DFT results

Na₂PdO₂ (space group Immm, No. 71) / DFT-r2SCAN / enthalpy of formation: -1.24 eV/atom
BaCu₂O₂ (space group I4₁/amd, No. 141) / r²SCANh / average volume per atom: 16.4 Å3/atom [experiment: volume 16.48 Å³/atom (diffraction)]